Simulation summary

According to r2SCAN+rVV10, a sheet of CrI3 [R-3] (1 layer) has a calculated VBM–CBM gap of 1.5 eV. In the lab, CrI3 (R-3) shows an optical gap of 1.5 eV (film, 1 layer, differential reflectance). At the hybrid DFT (HSE06) level, Sc<sub>6</sub>IrAg<sub>5</sub> [Cmmm] shows a calculated VBM–CBM gap of 0.0 eV. At the HISS level, the (100) surface of In4PAs2Sb [I-42m] (9.2 Å film) shows a calculated VBM–CBM gap of 0.0 eV. At the BEEF-vdW level, the (100) facet of ordered Ba<sub>0.5</sub>Sr<sub>0.5</sub>Au<sub>2</sub> [Immm] (7.1 Å slab) shows a calculated VBM–CBM gap of 0.0 eV. At the HISS level, the (110) facet of LiGaO<sub>2</sub> [I-42d] (6.3 Å slab) shows a calculated VBM–CBM gap of 5.3 eV. Experiment gives LiGaO2 (Pna21) an optical gap of 5.6 eV (at an unstated temperature, on a sample made by ion exchange). At the hybrid DFT (HSE06) level, the (11-20) facet of ordered ScSe<sub>0.5</sub>S<sub>0.5</sub> [P6<sub>3</sub>/mmc] (5.5 Å slab) shows a calculated VBM–CBM gap of 0.0 eV. According to hybrid DFT (HSE06), the (100) facet of Na<sub>2</sub>CdSiSe<sub>4</sub> [I-4] (16.7 Å slab) has a calculated VBM–CBM gap of 2.9 eV. According to WC, the (110) surface of CsCl-type CsH [Pm-3m] (7.9 Å film) (remark: doubtful: the pseudopotential, basis or grid may have caused an error) has a calculated VBM–CBM gap of 2.2 eV. Measurements on CsH (Fm-3m) find a band gap of 4.4 eV (at zero pressure). At the HSEsol level, LaZrSi [P4/nmm] shows a calculated VBM–CBM gap of 0.0 eV. At the hybrid DFT (HSE06) level, SrTaNO2 [Ima2] shows a calculated VBM–CBM gap of 1.8 eV. Experimentally, SrTaNO2 (perovskite, I4/mcm) has an optical gap of 2.1 eV (powder, from absorption onset wavelength, diffuse reflectance). According to HSE06+D3(BJ), a sheet of GeP [R-3m] (2 layers) has a calculated VBM–CBM gap of 1.2 eV. In experiments on bulk GeP (C2/m), the band gap is 0.9 eV. According to SG4, the (010) surface of K2HgTe2 [C2/m] (10.6 Å film) has a calculated VBM–CBM gap of 1.7 eV.